First-principles data

TaNb2W3 [P4/mmm] / HISS+SOC / volume 16.7 Å³/atom
Ti₂RuZn [P4/mmm, tetragonal], -1% [001] uniaxial strain / MS1 / calculated band gap 0.00 eV
zinc-blende mercury telluride / PBEsol (remark: without LO-TO splitting) / highest zone-center phonon frequency 109 cm-1; vs expt.: HgTe (zinc blende, F-43m): highest zone-centre phonon 116 cm⁻¹ (film, 1.5 K, resonant Raman scattering)
Al7NP6 [I-4m2] / PBEsol / volume 18.6 Å³/atom
Ti₂CrN [P-3m1, trigonal] / r2SCAN / density of states within about 0.4 eV of the Fermi level 0.598 states/eV per atom / shear modulus (Hill average) 97.53 GPa / Young's modulus (Hill average) 235.1 GPa / elastic constant C11 306.1 GPa / elastic constant C12 88.52 GPa / elastic constant C13 36.12 GPa
Mg2Cd2S3Se [P3m1] / HSE06 / calculated band gap 2.35 eV
WNi₃Zn₂ [P4/mmm, tetragonal] / PBEsol / density of states within about 0.2 eV of the Fermi level 0.529 states/eV per atom / shear modulus (Hill average) 93.65 GPa / Young's modulus (Hill average) 243.2 GPa / elastic constant C11 353.9 GPa / elastic constant C12 113.2 GPa / elastic constant C13 162.8 GPa
TiMo2Ru [F-43m], at 9 GPa / MS2 / volume 14.5 Å³/atom
NiAg2Sn2 [P-6m2], on the lattice of NiCu2Sn2 / r2SCAN-L / density of states within about 0.2 eV of the Fermi level 0.259 states/eV per atom
InGaB₂N₄ [Amm2, orthorhombic], +3.6% [010] uniaxial strain / HSE06 / calculated band gap 3.07 eV
spinel silicon nitride, +0.8% [001] uniaxial strain / PET-OMAD-S (machine-learned potential) / energy relative to the unstrained cell 0.708 meV/atom / uniaxial stress, positive in tension 3.381 GPa
MnAu₂Ga [Fm-3m, cubic] / PBEsol / lowest optical phonon at the zone centre (negative if imaginary) 84.43 cm⁻¹
SrLi2O2 [I41/amd] / HSE06 / density 3.274 g/cm³ / mean distance to the nearest neighbour 1.937 Å / lattice constant a 5.219 Å / lattice constant c 9.944 Å / mean distance from the Li site to its 2 nearest neighbours 1.798 Å
FeRh₂In [P4/mmm, tetragonal], -3% [100] uniaxial strain / AM05 / density of states within about 0.2 eV of the Fermi level 0.885 states/eV per atom / mean Fermi velocity 2.326 10⁵ m/s / spin polarisation near the Fermi level -66.00 % / largest spin moment on one atom 3.174 μB
Rh₄Sn₇Pb [P-43m, cubic] / HSE06 / bulk modulus 114 GPa
InAl₃P₂As₂ [P-4m2, tetragonal], -1% [110] uniaxial strain / r2SCAN / energy relative to the unstrained cell 0.565 meV/atom / uniaxial stress, positive in tension -0.778 GPa
LuAuOS [Cmme, orthorhombic] / r2SCAN+D3(BJ) / formation energy -2.13 eV/atom
Sr₃Au₂Mg₂P₄ [P-3m1, trigonal] / HSE06 / formation energy -1.03 eV/atom
Fe3Mo3Ge2 [R32] / LDA (remark: doubtful: it includes the strain energy of another functional's geometry) / formation energy 0.01 eV/atom
Ti₃Ni₃GeSi₂ [P-62m, hexagonal] / HSE06 / calculated band gap 0.00 eV
BeCuAlSe₃ [Cm, monoclinic] / r2SCAN / elastic Debye temperature 346.1 K
PbSnZn₂Te₄ [I-4, tetragonal] / HSE12+SOC / mean electron effective mass 0.44 m_e
InGaSSe [R3m, rhombohedral] / vdW-DF3-opt1 / mean electron effective mass 0.11 m_e
MoAl₂Cu [P4/mmm, tetragonal] / PET-OMat-S (machine-learned potential) / bulk modulus 139 GPa